Computed values

Task: estimate the hybrid DFT (HSE06) result for Nb at the Ti position (site 3 of 4) in rhombohedral C2HfN3Ti4 [#160] (1-in-16 replacement).
Answer: energy of substitution 1.1 eV

Task: estimate the hybrid DFT (HSE06) result for the (111) surface of Ag3ZnIn8 [Pm-3m] (3.8 Å film).
Answer: calculated E_gap 0.0 eV

Q: What does DFT (r2SCAN) give for I at the Te position (next to 2 Hg and 2 Mg) in monoclinic Hg2MgTe3 [#8] (1-in-18 replacement) (remark: doubtful)?
A: The energy of substitution is 0.2 eV.

Task: estimate the DFT (r2SCAN) result for monoclinic Al5NiTi [#8].
Answer: cell volume per atom 15 Å³ per atom

Q: What does DFT-PBEsol give for orthorhombic HLiS [#40]?
A: The cell volume per atom is 15 Å³ per atom.
In the lab, it shows a volume of 15.90 Å³/atom (diffraction).

Q: What does PET-MAD-S 1.6+D3(BJ) (machine-learned potential) give for a sheet of orthorhombic AtHfN [#59] (layer count 1)?
A: The cleaving energy is 0.3 J/m2.

Task: estimate the r2SCAN+D3(BJ) result for a neutral Ta vacancy in TaBSe [R-3m] (24-atom cell).
Answer: electronic density of states near the Fermi level (within about 0.4 eV) 0.299 states/eV per atom

Task: estimate the r2SCAN+D3(BJ) result for a neutral Al-on-Se antisite in AlSeO4F [P-1] (28-atom cell, from the pure elements).
Answer: defect formation enthalpy ΔHf -0.4 eV

Q: What does SevenNet-l3i5 (machine-learned potential) give for orthorhombic KCO2H [#63]?
A: The formation enthalpy is -1.3 eV per atom.
When KCO2H (Cmcm) is measured, the formation enthalpy is -679.7 kJ/mol (298.15 K, critically evaluated thermochemical data).

Q: What does optB88-vdW give for tetragonal ClCsK2O [#127]?
A: The formation enthalpy is -1.8 eV per atom.

Q: What does PET-MAD-S 1.6 (machine-learned potential) give for the (10-11) surface of NbCu2 [P6/mmm] (10.5 Å film)?
A: The surface energy per unit area is 2.1 J/m2.

Task: estimate the DFT-PBEsol result for a neutral B vacancy in Hf2Co6B [P4/mmm] (36-atom cell, from the pure elements).
Answer: defect formation enthalpy ΔHf 1.4 eV

Task: estimate the DFT (LDA) result for a neutral Ge vacancy in GeSi2C2Sn [P63mc] (36-atom cell, from the pure elements) (remark: doubtful: it includes the strain energy of another functional's geometry).
Answer: defect formation enthalpy ΔHf 0.9 eV

Task: estimate the AM05 result for Pb at the Sb position in cubic Hf6InSb [#200] (1-in-4 replacement).
Answer: electronic density of states near the Fermi level (within about 0.4 eV) 1.069 states/eV per atom

Q: What does MACE-MPA-0+D3(BJ) (machine-learned potential) give for Ir substituting for Te in hexagonal GaTe [P63/mmc] (1 in 16)?
A: The energy of substitution is 2.6 eV.

Q: What does MACE-MPA-0 (machine-learned potential) give for orthorhombic Ir5NbTa3 [#44]?
A: The formation enthalpy is -0.6 eV per atom.

Q: What does DFT (r2SCAN) give for Te at the P position (site 2 of 4) in triclinic Al5InP4Sb2 [#1] (1-in-12 replacement)?
A: The energy of substitution is 1.3 eV.

Q: What does DFT (LDA) give for Mg at the Al position in cubic Al3Ti (1-in-24 replacement)?
A: The electronic density of states near the Fermi level (within about 0.4 eV) is 0.559 states/eV per atom.

Q: What does hybrid DFT (HSE06) give for a (010) slab of triclinic Br3CsIn [#2] (22.5 Å slab)?
A: The calculated minimum direct band gap is 3.707 eV.

Task: estimate the hybrid DFT (HSE06) result for a neutral Ca vacancy (13-fold site) in trigonal Bi3Ca9N2 [#164] (periodic cell with 28 atoms).
Answer: electronic density of states near the Fermi level (within about 0.4 eV) 0.079 states/eV per atom

Q: What does DFT-PBEsol give for tetragonal In3O4 [#141]?
A: The electronic density of states near the Fermi level (within about 0.4 eV) is 0.192 states/eV per atom.

Task: estimate the hybrid DFT (HSE06) result for P substituting for Cu in Ca2CuO3 [Immm] (1 in 5).
Answer: energy of substitution -2.7 eV

Task: estimate the r2SCAN+rVV10 result for a neutral Se vacancy (site 2 of 5) in trigonal Ga6SSe5 [#156] (vs. pure elements, 36 atoms/cell) (remark: doubtful: it includes the strain energy of another functional's geometry).
Answer: defect formation enthalpy ΔHf 3.1 eV

Q: What does DFT (r2SCAN) give for As substituting for Se in Cu2HgSnSeTe3 [Cm] (1 in 4)?
A: The electronic density of states near the Fermi level (within about 0.4 eV) is 0.257 states/eV per atom.